First-principles data

## Al3Hf2Mn4 in P-3m1, #164
vdW-DF-C09 results
magnetic moment: 0.3 μB/atom

## Au3CoNi4 in Cmmm, #65
r2SCAN+rVV10 results
magnetic moment: 0.6 μB/atom

## Sc2CoAl in P4/mmm, on the lattice of Sc2CoIn
LDA results
magnetic moment: 0.0 μB/atom

## MnPb4 in Fmmm, #69, -1% biaxial strain in the (001) plane
r²SCAN results
remark: not the ground state
magnetic moment: 0.0 μB/atom

## Fe15Pt in Pm-3m, #221
PBEsol results
magnetic moment: 2.2 μB/atom

## MnSe2 in P-3m1
vdW-DF-cx results
magnetic moment: 1.0 μB/atom
measured: MnSe2 (P-3m1): saturation moment per atom 1.3 μB (monolayer, film, approximate, MBE-grown on GaSe-seeded GaAs)

## S3SeSnV in Pm, #6
r2SCAN+rVV10 results
magnetic moment: 0.2 μB/atom

## GeNiTm in P6_3/mmc, #194
SCAN+rVV10 results
magnetic moment: 0.6 μB/atom

## Cu2F6Mg in P-31m, #162
HSE06 results
magnetic moment: 0.2 μB/atom

## CFe2Ga in P-6m2, #187, -1% biaxial strain in the (10-10) plane
HSE06 results
magnetic moment: 0.0 μB/atom

## VPtSe3Te in Pm
vdW-DF2 results
magnetic moment: 0.2 μB/atom

## Ta2W3Co4 in P-3m1
BEEF-vdW results
magnetic moment: 0.8 μB/atom

## B2Mn5Si in I4/mcm, #140
PBEsol results
magnetic moment: 0.8 μB/atom
measured: saturation moment per atom 0.7664 μB (polycrystal, 5 K, SQUID magnetometry)

## ScHf2Fe9 in R-3m
OFR2 results
magnetic moment: 1.2 μB/atom

## GdLu5N6 in C2/m, #12
r²SCAN results
magnetic moment: 0.6 μB/atom

## GePdSm in Cmcm, #63, on the lattice of SmAuGe
PBEsol results
magnetic moment: 0.0 μB/atom